Simulation summary

At the HSE06 level, a substitutional As impurity at the Si site in CrB-type yttrium monosilicide (1 out of 16) (remark: doubtful: it includes the strain energy of another functional's geometry) shows a substitution energy of -0.56 eV.
At the PBEsol level, the (11-20) face of La2LuScO6 (lanthanum lutetium scandium oxide) in P3m1, no. 156 (film 3.7 angstroms in thickness) shows a surface formation energy of 0.71 J/m2.
At the r²SCAN level, a substitutional Ir impurity at the Fe site in LiLa2FeO6 (lithium lanthanum iron oxide) in R-3, no. 148 (1 out of 4) (remark: not the ground state) shows a substitution energy of 2.16 eV.
According to PBEsol+DMFT, MnV3Cr3Ru intermetallic in Pmmm, no. 47 has a long-time d-shell moment in the paramagnet (maximum over sites) of 0.303 μB, a maximum short-time (τ = 0) d-shell moment of 2.014 μB and a quasiparticle mass renormalisation of 1.285.
According to SCAN+rVV10, V3CrSe8 in R-3m has a computed energy gap of 0.00 eV.
At the GAM level, Nb substituting for Zr in Zr2TiIn in P4/mmm (1 in 16) shows a DOS within ~0.4 eV of E_F of 1.189 states/eV per atom.
At the r²SCAN level, Y3In3SeS5 in Cm, no. 8 shows a maximum zone-centre phonon frequency ω_max of the modelled cell of 272.0 cm^-1, a Poisson's ratio (Voigt–Reuss–Hill average) of 0.233, a polycrystalline longitudinal elastic wave velocity v_l of 3.017 km s⁻¹, a speed of sound (shear waves, polycrystal) of 1.781 km s⁻¹ and a θ_D from elastic constants of 194.3 K.
According to HSE06, Sn2GeSiO8 in C2 has a computed largest energy gap near the Fermi level of 4.419 eV and a computed highest occupied to lowest unoccupied eigenvalue gap of 4.419 eV.
According to PBEsol, the (100) surface of RbAgHgTe2 in C2/m (20.6 Å film) has an ionisation energy of 3.93 eV.
At the r2SCAN+D3(BJ) level, a neutral vacant As site in Y10Ga3As3 (yttrium gallium arsenide) in P-62m, no. 189 (32-atom cell, chemical potentials of the pure elements) shows an energy of formation of 4.78 eV.
According to r²SCAN, Sr2ScSbO6 in P21/c has a mean atomic volume of 13.0 Å^3/atom.
According to PBEsol, Ti substituting for Y in Ba3YSb3 in C2/c (1 in 4) (remark: doubtful: the moment doesn't fit the electron count, so bands are partly filled on this k-mesh) has a total spin moment m_s of the cell of 0.505 μB and a maximum spin magnetic moment on a single atom of 0.313 μB.
According to HSE06, Sr3NiIrO6 in R-3c has a computed largest energy gap near the Fermi level of 1.406 eV, a computed highest occupied to lowest unoccupied eigenvalue gap of 1.378 eV and a maximum spin magnetic moment on a single atom of 1.700 μB. Experimentally, it has an ordered moment of 1.5 μB (rhombohedral chain structure (K4CdCl6-type), for Ni, 2 K, neutron powder diffraction).
At the r²SCAN level, Au2CuSn4 intermetallic in C2/m, no. 12 shows a unit cell dimension a of 12.77 Å, a length of lattice vector b of 4.190 Å, a cell length c of 7.064 Å, a D_calc of 9.827 g/cm^3, an average nearest-neighbor distance ⟨d_NN⟩ of 2.699 Å and a conventional-cell β of 123.5 degrees.
According to PBEsol, a (110) film of Ta5Mo4Co (about 9 Å thick, with Pt for the outermost Co) has an average nearest-neighbor distance ⟨d_NN⟩ of 2.664 Å, a vertical distance between the top and bottom atoms of 6.767 Å and a nearest-neighbor distance between a substituted site and the rest of the film of 2.663 Å.
At the r²SCAN level, a substitutional Al impurity at the Ga site in InGaAsSb in Pmn21, no. 31 (1 out of 8) shows a unit cell dimension a of 4.304 Å, a length of lattice vector b of 8.718 Å, a cell length c of 6.079 Å, an average distance from the impurity site to the 4 nearest atoms of 2.552 Å and an atomic volume change ΔΩ/Ω_0 of -0.007 %.
At the HSE06 level, Cu8GaGe2 (copper gallium germanide) in Immm, no. 71 shows a DOS within ~0.4 eV of E_F of 0.222 states/eV per atom.
At the optB88-vdW+U level, Au substituting for Cu in GdAgCu4 in F-43m (1 in 16) shows a DOS within ~0.4 eV of E_F of 0.449 states/eV per atom, a spin polarisation in the vicinity of the Fermi level of -4.24 %, a total spin moment m_s of the cell of 29.18 μB and a maximum spin magnetic moment on a single atom of 6.918 μB.
At the LDA level, neutral interstitial Au in RbAuI4O12 in P1, no. 1 (36-atom cell, chemical potentials of the pure elements) (remark: doubtful: it includes the strain energy of another functional's geometry) shows an energy of formation of 1.13 eV.
According to PBEsol, the (100) surface of Ti2Ru in I4/mmm (7.6 Å film) has an electron work function of 3.73 eV.
At the MACE-MPA-0+D3(BJ) (machine-learned potential) level, As substituting for S (site 3 of 4) in Sn5S8Se2 in P-3m1 (1 in 24) shows a substitution energy of 1.63 eV.
At the r2SCAN+SOC level, the (110) surface of Rh4Pt5Zn in P4/mmm (5.8 Å film) (remark: doubtful: it includes the strain energy of another functional's geometry) shows a surface formation energy of 2.21 J/m2.
At the HSE06 level, a substitutional Zr impurity at the Hf site in HfPtSi (hafnium platinum silicide) in Pnma, no. 62 (1 out of 8) shows a computed highest occupied to lowest unoccupied eigenvalue gap of 0.000 eV.
According to r2SCAN+rVV10, Hf4NiSi (hafnium nickel silicide) in P4/mcc, no. 124 has a DOS within ~0.4 eV of E_F of 0.889 states/eV per atom.